Simulation summary

Within r2SCAN, PbPdCa (Pnma) is found to have a density of states at the Fermi energy including spin-orbit interaction of 0.46 per eV per atom.

Bi2Pd3Sr (C2/m) was studied in r2SCAN, where its zz component of the Sr electric-field-gradient tensor in its principal axis system equals -3.35 ×10²¹ V/m², its asymmetry parameter of the electric field gradient at Sr equals 0.80, its abs(C_Q) for Sr equals 24.7 MHz and its highest zero-field quadrupole resonance frequency of the Sr nuclei equals 3.89 MHz.

Within r2SCAN, Ir8La3Ca (R3m) is found to have a width of the hyperbolic region of 0.00 eV and a ⟨ε_2^inter⟩ (800–2500 nm) of 62.

GaCsH4 (P4_2/nmc) was studied in r2SCAN, where its energy separation between the two highest valence bands equals 0.00 eV.

cubic pyrochlore Y2Ge2O7 was studied in r2SCAN, where its effective mass of electrons equals 0.35 m0.

Ba2ZnMoO6 (Fm-3m) was studied in r2SCAN, where its zz component of the Ba electric-field-gradient tensor in its principal axis system equals 0.00 ×10²¹ V/m², its zz component of the Zn electric-field-gradient tensor in its principal axis system equals 0.00 ×10²¹ V/m², its zz component of the Mo electric-field-gradient tensor in its principal axis system equals 0.00 ×10²¹ V/m², its zz component of the O electric-field-gradient tensor in its principal axis system equals 2.98 ×10²¹ V/m², its asymmetry parameter of the electric field gradient at O equals 0.00 and its abs(C_Q) for O equals 1.84 MHz.

In2Ga4O9 (P-3c1) was studied in r2SCAN, where its energy separation between the two highest valence bands equals 0.00 eV.

YIrGaAl4 (P4/mmm) was studied in r2SCAN, where its theoretical SOC-corrected band gap equals 0.00 eV.

Sr3Ca2Bi3 (P63/mcm) was studied in r²SCAN+rVV10, where its minimum Sr–Bi interatomic distance equals 3.28 Å and its minimum Ca–Bi interatomic distance equals 3.44 Å.

Al6Mg2Y (P6/mmm) was studied in r2SCAN, where its theoretical energy gap equals 0.00 eV.

Zn5Ag7Ca (Imm2) was studied in r2SCAN, where its ⟨q_Bader⟩(Ca) equals 1.43 e, its ⟨q_Bader⟩(Ag) equals -0.28 e and its ⟨q_Bader⟩(Zn) equals 0.10 e.

Within r²SCAN shifted to the HSE06 gap, Al2Ga3Y3O12 garnet is found to have a static refractive index n(0) of 1.85, an optical dielectric constant of 3.42, an index of refraction at 589 nm of 1.87, an Abbe number of 54, a lowest photon energy with direct absorption coefficient α_dir ≥ 1 μm⁻¹ of 5.76 eV and a theoretical absorption onset relative to the band gap of 0.01 eV.

Within r2SCAN, PtIr2Mo2B5 (Imm2) is found to have a reflectivity at 450 nm of 52 %, a reflectivity at 550 nm of 48 %, a reflectivity at 633 nm of 53 % and a reflectivity at 650 nm of 53 %.

Ga4InIr3Ca2 (P-4m2) was studied in r2SCAN, where its CIELAB lightness L* equals 81, its a* (CIELAB colour) equals 2, its b* value equals 4 and its chroma C* equals 4.

Within r²SCAN+rVV10 shifted to the HSE06 gap, C10H10Cl10Cu3N2 (P-1) is found to have a lowest photon energy with direct absorption coefficient α_dir ≥ 1 μm⁻¹ of 3.06 eV, a theoretical absorption onset relative to the band gap of 0.23 eV, a lowest photon energy with direct absorption coefficient α_dir ≥ 10 μm⁻¹ of 3.09 eV, a linear absorption coefficient (direct transitions, 589 nm) of 0.00 per μm and an ideal solar conversion efficiency of a 0.5 micron thick PV cell without phonon-assisted absorption of 3.0 %.

Ir2V2GeSi (Pm) was studied in r²SCAN shifted to the HSE06 gap, where its static refractive index n(0) equals 4.50, its optical dielectric constant equals 20.2, its index of refraction at 589 nm equals 7.88, its long-wavelength birefringence equals 0.005, its birefringence at a wavelength of 589 nm equals 0.112 and its lowest photon energy with direct absorption coefficient α_dir ≥ 1 μm⁻¹ equals 1.97 eV.

Within r2SCAN, Pt12NiCo6 (R-3) is found to have a minimum Co–Pt interatomic distance of 2.62 Å and a minimum Ni–Pt interatomic distance of 2.72 Å.

Eu2AlH7 (C2/c) was studied in r2SCAN, where its E_above_hull equals 0.0 meV atom⁻¹, its E_coh equals 2.94 eV/atom and its theoretical density equals 5.05 g/cm3.

Within r²SCAN+rVV10, C3H13Cl2N3OPt (P-1) is found to have a volume per atom of 9.7 Å^3/atom. Experiment gives it a volume of 10.12 Å³/atom (200 K, diffraction).

Ni3MnZr2 (P6_3/mmc) was studied in r2SCAN, where its density of states at the Fermi level equals 0.89 per eV per atom.

AlHf4N3 (P63/mmc) was studied in r2SCAN, where its unscreened Drude ħω_p equals 2.98 eV, its minimum unscreened ħω_p over polarizations equals 2.91 eV, its first (lowest) plasmon energy equals 17.55 eV, its −ε_1/ε_2 at 633 nm equals 0.09, its fraction of incident sunlight absorbed by an opaque specimen equals 37 % and its visible light transmittance of a 10 nm film equals 17 %.

Y4Fe4Ga (C2/m) was studied in r2SCAN, where its formation energy equals -0.03 eV/atom.

Mo2GeB (P63/mmc) was studied in r2SCAN, where its mean Mo Bader volume equals 13.8 Å^3, its mean Ge Bader volume equals 16.9 Å^3 and its mean B Bader volume equals 9.6 Å^3.

Within r2SCAN, Sr2ZnIn (P4/mmm) is found to have a CIELAB lightness L* of 82, an a* (CIELAB colour) of 1, a b* value of -3 and a chroma C* of 3.

Within r²SCAN + spin-orbit coupling, C10H16O3 (P2_1) is found to have a VB spin splitting of 0.00 meV and a spin splitting Δ_CB of 0.00 meV.

Within r2SCAN, NpCa2LiO6 (R3) is found to have a mean Li Bader volume of 3.3 Å^3, a mean Ca Bader volume of 12.3 Å^3, a mean Np Bader volume of 13.0 Å^3 and a mean O Bader volume of 15.1 Å^3.

GdO2H2Cl (P2_1/m) was studied in r2SCAN, where its mean Gd Bader volume equals 14.5 Å^3, its mean O Bader volume equals 13.2 Å^3, its mean H Bader volume equals 2.3 Å^3 and its mean Cl Bader volume equals 27.0 Å^3.

Within r2SCAN, Be2Rb4Cs2O5 (C2/m) is found to have a number of 5p electrons per cesium atom in filled states of 5.9, an occupied Cs 5p band center relative to the valence band maximum of -8.46 eV, a number of 4p electrons per rubidium atom in filled states of 5.9, an occupied Rb 4p band center relative to the valence band maximum of -10.75 eV, a number of 2p electrons per oxygen atom in filled states of 5.3 and an occupied O 2p band center relative to the valence band maximum of -1.16 eV.

Within r2SCAN, Pt6PdLa2B (R-3m) is found to have a density of states at the Fermi energy including spin-orbit interaction of 0.67 per eV per atom.

Mn23C6 (Fm-3m) was studied in r2SCAN, where its PDOS(E_F) of manganese 3d orbitals per eV per atom of Mn equals 0.42 and its PDOS(E_F) of carbon 2p orbitals per eV per atom of C equals 0.064.

Within r2SCAN, Ti4Ni15Pd (P4/mmm) is found to have a volume per atom of 11.4 Å^3/atom.

USbAs (P4/nmm) was studied in r2SCAN, where its modulus of rigidity equals 48.8 GPa, its modulus of elasticity in tension equals 121 GPa, its Poisson coefficient equals 0.24, its theoretical density equals 9.68 g/cm3, its bulk modulus (K) equals 75.9 GPa and its universal anisotropy index A^U equals 0.39. In experiments on it, the density is 9.9 g/cm³ (Cu2Sb type, X-ray density, X-ray diffraction).